Simulation summary

* α-NaVO3 [C2/c], (001) surface, 11.1 Å film: DFT-PBEsol calculated minimum direct band gap 2.988 eV; vs expt.: bulk NaVO3 (C2/c): band gap = 3.1 eV (powder, 295 K, diffuse reflectance)
* trigonal CaBe2P2 [P-3m1, no. 164], (10-11) surface plane, film thickness 8.7 Å: DFT-HSE06 calculated minimum direct band gap 1.859 eV
* orthorhombic ordered Hg0.2Zn0.8Te [Imm2, no. 44], (100) surface plane, film thickness 6.5 Å: DFT-HSE06 calculated minimum direct band gap 2.320 eV
* anticotunnite lithium oxide, (010) surface plane, film thickness 7.7 Å: r²SCAN+rVV10 calculated minimum direct band gap 3.096 eV
* rhombohedral KScSe2 [R3m, no. 160], (11-20) surface plane, film thickness 13.8 Å: DFT-HSE06 calculated minimum direct band gap 2.482 eV
* HfSnS4 [P21/m], sheet, 2 layers: HSE06+D3 calculated minimum direct band gap 2.472 eV
* rhombohedral In2Te3 (indium(III) telluride) [R-3c, no. 167], (10-11) surface plane, film thickness 6.1 Å: vdW-DF calculated minimum direct band gap 0.830 eV; vs expt.: bulk In2Te3 (F-43m): smallest direct gap = 1.14 eV (298 K)
* trigonal ordered In0.5Ga0.5As0.25Sb0.75 [P3m1, no. 156], (11-20) surface plane, film thickness 8.8 Å: DFT-HSE06 calculated minimum direct band gap 1.508 eV